{"formula": "Al2BP3", "sg": "No. 119", "xc": "DFT-LDA", "calculated electronic band gap [eV]": 0.73}
{"formula": "Pd2Ni4Mg3Sb3", "sg": "No. 44", "xc": "HSE06 hybrid DFT", "calculated electronic band gap [eV]": 0.00}
{"formula": "GaLiHf2", "sg": "No. 225", "xc": "N12-SX", "calculated electronic band gap [eV]": 0.00}
{"formula": "Sc6TeS12", "sg": "No. 148", "xc": "HSE06 hybrid DFT", "calculated electronic band gap [eV]": 0.28}
{"formula": "Ga3PtTa2", "sg": "No. 166", "case": "lattice parameters set to Ta2PtCu3 values", "xc": "HISS", "calculated electronic band gap [eV]": 0.00}
{"formula": "PtPdSe4", "sg": "P21/c", "xc": "HSE06 hybrid DFT", "calculated electronic band gap [eV]": 1.04}
{"formula": "HfNbGe2", "sg": "Imm2", "xc": "HSE06 hybrid DFT", "calculated electronic band gap [eV]": 0.00}
{"formula": "Ga4AsPSb2", "sg": "No. 82", "xc": "HSE06 hybrid DFT", "calculated electronic band gap [eV]": 1.24}
{"formula": "Tl2ZrCl4IBr", "sg": "Cm", "xc": "HSE06 hybrid DFT", "calculated electronic band gap [eV]": 3.51}
{"formula": "Sn2CaTe3", "sg": "No. 164", "xc": "rev-vdW-DF2", "calculated electronic band gap [eV]": 0.61}
{"formula": "GaInSTe2", "sg": "No. 9", "case": "(001)-plane biaxial strain: -1.5%, cell clamped out of plane", "xc": "TPSSh", "calculated electronic band gap [eV]": 1.99}
{"formula": "AlNi2Ta", "sg": "No. 225", "xc": "BEEF-vdW", "calculated electronic band gap [eV]": 0.00, "lab value": "band gap 0 eV (Heusler, a metal, no gap)"}
{"formula": "BaSnF6 (barium hexafluorostannate)", "sg": "No. 225", "case": "(001)-plane biaxial strain: +1.6%, cell clamped out of plane", "xc": "HSE06 hybrid DFT", "calculated electronic band gap [eV]": 8.01}
{"formula": "HgRuMo", "sg": "No. 107", "case": "lattice parameters set to MoRuAu values", "xc": "HSE12s", "calculated electronic band gap [eV]": 0.00}
{"formula": "trigonal Se", "sg": "P3121", "case": "+0.8% biaxial strain in the (11-20) plane", "xc": "r²SCAN+rVV10", "calculated electronic band gap [eV]": 0.97, "lab value": "unstrained Se (hexagonal selenium, P3121): band gap 1.8 eV (quoted experimental value)"}
{"formula": "La4Ti2MgZnN2", "sg": "I4/mmm", "xc": "HSE06 hybrid DFT", "calculated electronic band gap [eV]": 0.00}